First-principles data

Calculations on W2PtS6 (space group #156) with DFT-LDA (remark: doubtful: it includes the strain energy of another functional's geometry) yield a ΔEf of -0.6 eV per atom.
With DFT (PBE), we obtain for a 2D sheet of NbSSe (remark: doubtful) a workfunction of 5.6 eV.
Calculations on InGa4YN6 (space group #156) ((0001) plane strained biaxially by -1%) with GLLB-SC yield an electron effective mass of 0.19 m₀.
Calculations on ordered AlSe0.5S0.5 (space group #187) (with the lattice vectors of Ga2SeS) with DFT-LDA (remark: without LO-TO splitting) yield a highest phonon wavenumber at q = 0 (without LO–TO splitting) of 484 1/cm.
With r2SCAN+D4, we obtain for rhombohedral perovskite lanthanum gallate (+1.5% [0001] uniaxial strain, lateral dimensions fixed) an electron effective mass of 0.47 m₀.
With GFN1-xTB (tight binding), we obtain for ordered Sn0.25Ge0.625Si0.125 (space group #156) (under +1.12% shear between [11-20] and [1-100]) a ΔE vs. the undeformed cell of 0.238 meV atom⁻¹ and a shearing stress (τ) of 0.233 GPa.
Calculations on PtPdNi2Si4 (space group #6) ((001) plane strained biaxially by +1.6%) with DFT (PBEsol) yield a density of electronic states g(E) within roughly 0.2 eV on either side of the Fermi level of 0.254 states/eV per atom, a ΔE vs. the undeformed cell of 5.971 meV atom⁻¹ and a mean biaxial stress (tension positive) of 4.283 GPa.
Calculations on Sb4S3Se3 (space group Pm) with r2SCAN meta-GGA (remark: doubtful: it includes the strain energy of another functional's geometry) yield a ΔEf of -0.3 eV per atom.
Calculations on SnSi5C6 (space group #156) ((10-10) plane strained biaxially by -2.4%) with GFN1-xTB (tight binding) yield a hole conductivity effective mass (directional harmonic mean) of 1.207 m₀, a ΔE vs. the undeformed cell of 18.86 meV atom⁻¹ and a mean biaxial stress (tension positive) of -11.17 GPa.
Calculations on Al2PAs (space group R3m) (-1.2% biaxial strain in the (0001) plane) with DFT-LDA yield a volume of 21 Å³ per atom.
Calculations on GaBSb2 (space group #115) (pressurized to 4 GPa) with r2SCAN+D4 yield a calculated VBM–CBM gap of 0.0 eV.
Calculations on Hg2ZnTe3 (space group #44) ((010) plane strained biaxially by -0.75%) with Stillinger-Weber (force field) yield a volume of 32 Å³ per atom.
Calculations on ordered Ti1.5Hf1.5N4 (space group #44) with PET-OMAD-S (machine-learned potential) yield a volume of 12 Å³ per atom.
Calculations on ordered Ge0.5Si0.5O2 (space group #5) (+3% axial strain in the [001] direction) with DFT (PBEsol) (remark: doubtful) yield a hole conductivity effective mass (directional harmonic mean) of 3.626 m₀.
With SevenNet-l3i5 (machine-learned potential), we obtain for MnCo2Ge (space group #225) a ΔEf of -0.3 eV per atom. Experiment gives MnCo2Ge (Fm-3m) a formation enthalpy of -126.4 kJ/mol (powder, 298 K, high-temperature direct synthesis calorimetry).
With DFT (PBEsol), we obtain for Al2BN3 (space group #156) a hole conductivity effective mass (directional harmonic mean) of 0.830 m₀.
With DFT (PBEsol), we obtain for ordered Sr0.5Ca0.5RuO3 (space group #121) ((001) biaxial strain, ε∥ = -2.4%, ε⊥ = 0) a net spin moment of 0.3 μ_B/atom.
Calculations on Sr2AuGaO4 (space group P4/mmm) with SevenNet-0 (machine-learned potential) yield a B0 of 100 GPa.
Calculations on ScAuH2F2 (space group #160) with PET-MAD-S 1.6 (machine-learned potential) (remark: doubtful: it includes the strain energy of another functional's geometry) yield a ΔEf of -1.6 eV per atom.
With GLLB-SC, we obtain for Mg3Hg3Se5S (space group #8) an electron effective mass of 0.09 m₀.
Calculations on AlAs (aluminum arsenide) with PBE0@PBE yield a calculated lowest direct band-gap energy E_dir of 3.199 eV. In experiments on it, the smallest direct gap is 3.0 eV (approximate).
With DFT (PBE), we obtain for L10 MnGa (space group P4/mmm) (remark: without LO-TO splitting) a highest phonon wavenumber at q = 0 (without LO–TO splitting) of 262 1/cm.
Calculations on GeSnO3 (space group Amm2) with DFT (PBE) yield a ρ of 5.720 g cm⁻³, a mean nearest-neighbor separation of 1.985 Å, an a-axis lattice constant of 4.015 Å, a unit-cell parameter b of 5.831 Å, a c-axis length of 5.935 Å and a mean bond length between the Ge site and its 5 nearest neighbours of 2.346 Å.
Calculations on CdMgZn2Se4 (space group P-42m) (+2.4% biaxial strain in the (110) plane) with DFT (PBE) yield an a-axis lattice constant of 5.910 Å, a c-axis length of 6.111 Å, a ρ of 4.542 g cm⁻³, a mean nearest-neighbor separation of 2.553 Å, a shortest Cd–neighbor distance in the first coordination shell of 2.681 Å and a longest Cd–neighbour distance in the first coordination sphere of 2.698 Å.